lanthanum monogermanide (space group Pnma); PBEsol (remark: without LO-TO splitting); highest zone-center phonon 176 cm⁻¹
Zn5Cu4 (space group I4/mmm), at 16 GPa; PBEsol (remark: without LO-TO splitting); highest zone-center phonon 248 cm⁻¹
NiZnGa (space group Amm2); PET-OMat-S (machine-learned potential) (remark: without LO-TO splitting); highest zone-center phonon 281 cm⁻¹
CdHg2ZnTe4 (space group P-4m2); PBEsol+D3(BJ) (remark: without LO-TO splitting); highest zone-center phonon 192 cm⁻¹
strontium pyrotantalate (space group Cmcm), under +3.38% shear between [100] and [001]; r²SCAN (remark: without LO-TO splitting); highest zone-center phonon 878 cm⁻¹
B2AsN (space group P-4m2); LDA (remark: without LO-TO splitting); highest zone-center phonon 850 cm⁻¹
Au2PdInSb (space group P3m1); HSE06 (remark: without LO-TO splitting); highest zone-center phonon 143 cm⁻¹
ScInSSe (space group R3m); SevenNet-0 (machine-learned potential) (remark: without LO-TO splitting); highest zone-center phonon 258 cm⁻¹
NaBHfO4 (space group I-4), on the lattice of NaBTiO4; MACE-MPA-0 (machine-learned potential) (remark: without LO-TO splitting); highest zone-center phonon 888 cm⁻¹
Y3Co2Ga (space group P4/mmm), -2.25% biaxial strain in the (001) plane, other dimensions held; SevenNet-l3i5 (machine-learned potential) (remark: without LO-TO splitting); highest zone-center phonon 198 cm⁻¹
LiMoOsAl (space group F-43m); r²SCAN (remark: without LO-TO splitting); highest zone-center phonon 474 cm⁻¹
cupric oxide (space group P42/mmc); HSE06 (remark: without LO-TO splitting); highest zone-center phonon 513 cm⁻¹; vs measured: CuO (monoclinic (tenorite), C2/c): highest zone-centre phonon 625 cm⁻¹ (powder, 300 K, Raman spectroscopy)
niobium monosulfide (space group P-6m2), (10-10) biaxial strain, ε = +2%; SevenNet-0 (machine-learned potential) (remark: without LO-TO splitting); highest zone-center phonon 244 cm⁻¹
AgInGeSe4 (space group I-4), uniaxial strain ε = +1.5% along [001]; HSE06 (remark: without LO-TO splitting); highest zone-center phonon 281 cm⁻¹
La3Ni2Au (space group P4/mmm); PBEsol (remark: without LO-TO splitting); highest zone-center phonon 116 cm⁻¹
KZn2Cd2As3 (space group R-3m); SevenNet-l3i5 (machine-learned potential) (remark: without LO-TO splitting); highest zone-center phonon 208 cm⁻¹
HfMoCu (space group P4/nmm); PBEsol (remark: without LO-TO splitting); highest zone-center phonon 278 cm⁻¹
Sc4As3S (space group Cmmm), (001) biaxial strain, ε = -1%; HSE06 (remark: without LO-TO splitting); highest zone-center phonon 299 cm⁻¹
Zr2PdAu3 (space group P4mm); PBEsol (remark: without LO-TO splitting); highest zone-center phonon 214 cm⁻¹
Ga2AlBSb4 (space group P3m1), (0001) biaxial strain, ε = -2%; PBEsol (remark: without LO-TO splitting); highest zone-center phonon 520 cm⁻¹
Au2InAlS2Se2 (space group P1); MACE-MPA-0 (machine-learned potential) (remark: without LO-TO splitting); highest zone-center phonon 380 cm⁻¹
monoclinic barium carbonate (space group P21/m); r²SCAN (remark: without LO-TO splitting); highest zone-center phonon 1442 cm⁻¹; vs measured: BaCO3 (Pnma): highest zone-centre phonon 1520 cm⁻¹ (unpolarised Raman)
Ruddlesden-Popper strontium orthotitanate, under +4.5% shear between [100] and [001]; PBEsol (remark: without LO-TO splitting); highest zone-center phonon 558 cm⁻¹; vs measured: unstrained Sr2TiO4 (I4/mmm): highest zone-centre phonon 578 cm⁻¹ (powder, Raman)
Cd3S2Te (space group P3m1); PBEsol (remark: without LO-TO splitting); highest zone-center phonon 286 cm⁻¹